DFT results

| formula | symmetry | case | functional | remark | highest zone-center phonon frequency [cm⁻¹] | expt. |
|---|---|---|---|---|---|---|
| Be4CdTe5 | I-4m2 | uniaxial strain ∥ [001]: -0.8% | PBEsol | without LO-TO splitting | 516 | - |
| NiMn | R-3m | - | PET-OMat-S (machine-learned potential) | without LO-TO splitting | 296 | - |
| TaWMo2 | C2/m | - | EAM (force field) | without LO-TO splitting | 265 | - |
| 15R-ZnS | - | under biaxial strain of +1.6% in the (0001) plane, other dimensions fixed | PBEsol | without LO-TO splitting | 327 | unstrained ZnS (F-43m): highest zone-centre phonon 277 cm⁻¹ (Raman scattering at room temperature) |
| V2CuSi | P4/mmm | - | HISS | without LO-TO splitting | 363 | - |
| half-Heusler TiPtGe | - | under 3 GPa | r2SCAN | without LO-TO splitting | 258 | - |
| GaAl2P2Sb | I-4m2 | (001) in-plane biaxial strain of +1% | r2SCAN | without LO-TO splitting | 415 | - |
| Ca4AsSbO | I4mm | (100) in-plane biaxial strain of +0.8% | HSE06 | without LO-TO splitting | 376 | - |
| D022 HfAl3 | I4/mmm | - | PBEsol | without LO-TO splitting | 329 | - |
| CsK2InCl4 | P2/m | on the lattice of RbK2InCl4 | PET-OMAD-S (machine-learned potential) | without LO-TO splitting | 166 | - |
| Cu2InAlSe4 | I-42m | - | PBEsol | without LO-TO splitting | 365 | - |
| InGa5As6 | P3m1 | - | MACE-MPA-0+D3(BJ) (machine-learned potential) | without LO-TO splitting | 259 | - |
| Sn3S5Te | P3m1 | - | r2SCAN+rVV10 | without LO-TO splitting | 345 | - |
| RhBr3 | C2/m | under 2 GPa | r2SCAN+D3(BJ) | without LO-TO splitting | 262 | - |
| Fr2TlGaCl6 | Fm-3m | - | PBEsol | without LO-TO splitting | 279 | - |
| TiIrBi | F-43m | - | HSE06 | without LO-TO splitting | 210 | - |
| Bi3SbSe2Te4 | R3m | uniaxial strain ∥ [1-100]: +0.75% | PET-OMat-S+D3(BJ) (machine-learned potential) | without LO-TO splitting | 167 | - |
| SrCa5P3At3 | Cm | at 3 GPa | PBEsol | without LO-TO splitting | 289 | - |
| Mg3N2 | R-3c | -1% uniaxial strain along [0001] | PBEsol | without LO-TO splitting | 558 | - |
| V2GaC | P63/mmc | - | r2SCAN | without LO-TO splitting | 700 | - |
| NbHf2SiC4 | P3m1 | - | HSE06 | without LO-TO splitting | 731 | - |
| HgZn3STe3 | R3m | - | r2SCAN | without LO-TO splitting | 304 | - |
| Pd2Ga3 | P-3m1 | - | HSE06 | without LO-TO splitting | 217 | - |
| NaRhS2 | R-3m | - | r2SCAN+D3(BJ)-ATM | without LO-TO splitting | 331 | - |